{"compound": "Mg2AgAlTe4", "space_group": "I-42m", "system": "-1.5% biaxial strain in the (100) plane, other dimensions held", "method": "DFT (LDA)", "calculated band gap [eV]": 1.65}
{"compound": "La2YBiTe2", "space_group": "Imm2", "system": "+2.4% [001] uniaxial strain, lateral dimensions fixed", "method": "DFT-HSE06", "calculated band gap [eV]": 0.00}
{"compound": "Pt2Pb5", "space_group": "R-3m", "system": "at the lattice parameters of Pt2Sn5", "method": "HISS+SOC", "calculated band gap [eV]": 0.00}
{"compound": "CO2", "space_group": "P4_2/mnm", "method": "HSE06+D3(BJ)", "calculated band gap [eV]": 8.39}
{"compound": "K2TiFCl4", "space_group": "P4/mmm", "method": "DFT (LDA)", "calculated band gap [eV]": 0.00}
{"compound": "CsMg2Zn2As3", "space_group": "Pmmm", "method": "B3LYP", "calculated band gap [eV]": 1.75}
{"compound": "Al2P4N3As3", "space_group": "Amm2", "system": "on the lattice of Al2B4N3As3", "method": "HSE12s+SOC", "calculated band gap [eV]": 0.00}
{"compound": "1T-Li2NiO2", "system": "two-up, one-down spin sequence", "method": "DFT (LDA)", "calculated band gap [eV]": 0.79}
{"compound": "Al3NbMo4", "space_group": "P4/mmm", "system": "-1.5% biaxial strain in the (100) plane, other dimensions held", "method": "DFT (LDA)", "calculated band gap [eV]": 0.00}
{"compound": "Au2CuSn4", "space_group": "R-3m", "method": "DFT-HSE06", "calculated band gap [eV]": 0.00}
{"compound": "Au3PO4", "space_group": "I-42m", "method": "AM05", "calculated band gap [eV]": 0.00}
{"compound": "C10H12N2", "space_group": "P2_1/c", "system": "at a pressure of 0.5 GPa", "method": "CAM-B3LYP", "calculated band gap [eV]": 7.97}
{"compound": "CdHg3S3Te", "space_group": "R3m", "method": "DFT-PBEsol", "calculated band gap [eV]": 0.00}
{"compound": "CuPt-ordered GaP0.5As0.5", "space_group": "R3m", "system": "at a pressure of 2 GPa", "method": "HSE06@PBE", "calculated band gap [eV]": 1.93, "expt.": "GaP0.5As0.5 (alloy, F-43m) at ambient pressure: band gap 2.0 eV (300 K)"}
{"compound": "SiO2", "space_group": "I4_1/amd", "system": "relaxed from anatase", "method": "DFT-HSE06", "calculated band gap [eV]": 8.37, "expt.": "SiO2 (amorphous): band gap 8.9 eV (approximate)"}
{"compound": "Nb2Re2S5Te3", "space_group": "P3m1", "system": "(0001) in-plane biaxial strain of -2%", "method": "HSE06+D3(BJ)", "calculated band gap [eV]": 0.00}
{"compound": "Ti2Ir2SiGe", "space_group": "P2_1/m", "system": "at a pressure of 8 GPa", "method": "DFT-HSE06", "calculated band gap [eV]": 0.00}
{"compound": "NbCoNi2Al4", "space_group": "P4/mmm", "method": "DFT-HSE06", "calculated band gap [eV]": 0.00}
{"compound": "ZrN2O6F2", "space_group": "P-3m1", "method": "HSE06+D3", "calculated band gap [eV]": 4.61}
{"compound": "Pb2HfNbO6", "space_group": "Fm-3m", "method": "HSE12s+SOC", "calculated band gap [eV]": 0.00}
{"compound": "C12H8N2O4", "space_group": "P-1", "system": "at a pressure of 1 GPa", "method": "MS0", "calculated band gap [eV]": 2.75}
{"compound": "Ti2InN MAX phase", "system": "-2.4% uniaxial strain parallel to [1-100]", "method": "v2-sregTM", "calculated band gap [eV]": 0.00, "expt.": "unstrained Ti2InN (Cr2AlC type, P63/mmc): band gap 0 eV (a metal, no gap)"}
{"compound": "NbSn2S6", "space_group": "C2/m", "system": "at the lattice parameters of VSn2S6", "method": "DFT (LDA)", "calculated band gap [eV]": 0.00}
{"compound": "Pb7STe6", "space_group": "C2/m", "system": "+1% biaxial strain in the (001) plane", "method": "sX-LDA", "calculated band gap [eV]": 0.82}